Computed values

According to PBEsol, ordered Cd0.5Hg0.5S0.5Te0.5 in Cm ([010]–[001] shear strain: +2.4%) (remark: without LO-TO splitting) has a maximum zone-center phonon frequency (no LO-TO splitting) of 274 cm^-1.
At the HSE06 level, Hf2Ge in I4/mcm (ε_[110] = +0.5%, uniaxial) shows a calculated energy gap of 0.0 eV. Experiment gives unstrained Hf2Ge (I4/mcm) a band gap of 0 eV (metallic, no gap).
At the HSE06 level, Ir2ZnSi in P4/mmm shows an E_f of -0.6 eV atom⁻¹.
According to HSEsol, Ca6AgAuAl4 in I4/mmm (with the lattice vectors of Ca6AgAuIn4) has a DOS within ~0.4 eV of EF of 0.458 states/eV per atom.
According to HSE12s, NiAg3 in Pm-3m has an average volume per atom of 16 Å^3/atom.
According to HSE06, B-Ta2O5 in C2/c (at 9 GPa) has a calculated Eg (direct) of 5.069 eV. Experiment gives Ta2O5 (Amm2) at ambient pressure a band gap of 4.0 eV (powder, diffuse reflectance).
At the PBEsol level, Ba2ScAuO4 in P4/mmm shows a bulk elastic modulus of 97 GPa.
According to WC, Li2SrSe2 in P-3m1 has an average volume per atom of 23 Å^3/atom.
According to BLYP, LaRuGe in P4/nmm has an average volume per atom of 24 Å^3/atom.
According to rigid-ion Morse (force field), MgO in Fm-3m (+1.5% uniaxial strain along [111]) has an E(ε) − E(0) of 1.751 meV per atom and a σ_uniaxial (tensile > 0) of 3.959 GPa.
At the r2SCAN level, TiRu3Al2 in Cmmm shows an average volume per atom of 14 Å^3/atom.
At the HSE06 level, ordered Ba0.5Ca0.5Au in P4/mmm shows an average volume per atom of 28 Å^3/atom.
According to SOGGA, ZrTi2VN4 in R3m (remark: doubtful: it includes the strain energy of another functional's geometry) has an E_f of -1.7 eV atom⁻¹.
According to r²SCAN+D3(BJ), YHBr2 in P63/mmc has a calculated Eg (direct) of 4.150 eV.
According to vdW-DF3-opt1, Cu7Ga in Fm-3m has a longitudinal sound velocity vl (polycrystalline) of 5.132 km s⁻¹, a speed of sound (shear waves, polycrystal) of 2.558 km s⁻¹ and a Debye characteristic temperature from elastic data of 376.6 K.
According to PBEsol, AlBN2 in R3m (at 6 GPa) has a lowest optical-branch frequency at the BZ center (negative for an imaginary mode) of 299.9 cm^-1, an isotropic average of the lattice thermal conductivity tensor at 300 K of 48.38 W m⁻¹ K⁻¹, a phonon thermal conductivity perpendicular to the c-axis at 300 K of 45.46 W m⁻¹ K⁻¹ and an orientation-averaged phonon thermal conductivity at 300 K for isotopically pure material of 49.17 W m⁻¹ K⁻¹.
According to HSE06+D3, LuHAt2 in P63/mmc (at 2 GPa) (remark: without LO-TO splitting) has a maximum zone-center phonon frequency (no LO-TO splitting) of 909 cm^-1.
According to r2SCAN, InGa2Al2As5 in Imm2 has a lowest optical-branch frequency at the BZ center (negative for an imaginary mode) of 53.32 cm^-1, an isotropic average of the lattice thermal conductivity tensor at 300 K of 20.83 W m⁻¹ K⁻¹ and an orientation-averaged phonon thermal conductivity at 300 K for isotopically pure material of 21.00 W m⁻¹ K⁻¹.
According to r2SCAN, NiAlSn in F-43m has an average volume per atom of 17 Å^3/atom.
According to vdW-DF2, CsInS2 in R-3m (remark: without LO-TO splitting) has a maximum zone-center phonon frequency (no LO-TO splitting) of 247 cm^-1.
At the PBEsol level, BiSbGeO5 in Cm (ε_[001] = +0.8%, uniaxial) shows a lowest optical-branch frequency at the BZ center (negative for an imaginary mode) of 44.44 cm^-1, an ε∞ (isotropic average) of 5.308 and a directionally averaged long-wavelength refractive index of 2.304.
At the optB88-vdW level, Hf2AlC MAX phase shows a DOS within ~0.2 eV of EF of 0.302 states/eV per atom.
According to r2SCAN, PbSnSeS in Pmm2 has a theoretical density of 6.618 g/cm3, a mean NN distance of 2.875 Å, an a-axis lattice constant of 4.211 Å, a length of lattice vector b of 6.021 Å, a lattice parameter c of 8.649 Å and a mean bond length at the S site for 6-fold coordination of 2.991 Å.
According to HSE06, ordered MgS0.8Se0.2 in R3m has a theoretical density of 2.333 g/cm3, a mean NN distance of 2.461 Å, an a-axis lattice constant of 4.043 Å, a lattice parameter c of 49.58 Å and a mean distance between the magnesium site and the 4 closest atoms of 2.478 Å.
According to PET-OMAD-S (machine-learned potential), AsB3O6 in C2 has an average volume per atom of 11 Å^3/atom.
According to HSE06, MgCuTe2 in Amm2 (on the lattice of MgAgTe2) (remark: doubtful: it relaxed to a cell whose proportions differ from the given one's by over 8%) has a DOS within ~0.2 eV of EF of 0.348 states/eV per atom and an average electron speed at the Fermi level of 6.557 10⁵ m/s.
At the PBEsol level, Zr4AlB7 in P-6m2 shows an average volume per atom of 11 Å^3/atom.
According to HSE06, Cu2ZnGeTe3Se in P1 has an average volume per atom of 26 Å^3/atom.
According to HSE03, NbVAu2 in P4/mmm has a bulk elastic modulus of 191 GPa.
According to PBEsol, CaCdF4 in Pmmn (superlattice with a 2 + 2 repeat) has a Voigt–Reuss–Hill shear modulus of 35.95 GPa, an aggregate Young's modulus Y (VRH) of 95.93 GPa, a Poisson's ratio from the Hill-averaged bulk and shear moduli of 0.334, a longitudinal sound velocity vl (polycrystalline) of 5.482 km s⁻¹, a speed of sound (shear waves, polycrystal) of 2.735 km s⁻¹ and a Debye characteristic temperature from elastic data of 386.9 K.
According to optPBE-vdW, Rb2MgGeO4 in I-4 has a second-order elastic constant C33 of 59.23 GPa, a second-order elastic constant C44 of 28.02 GPa, a maximum zone-centre vibrational frequency of the computational cell of 754.7 cm^-1, a Poisson's ratio from the Hill-averaged bulk and shear moduli of 0.311, a longitudinal sound velocity vl (polycrystalline) of 4.752 km s⁻¹ and a speed of sound (shear waves, polycrystal) of 2.490 km s⁻¹.
According to rigid-ion Morse (force field), ordered Ge0.75Sn0.25O2 in Pmmm has an average volume per atom of 10 Å^3/atom.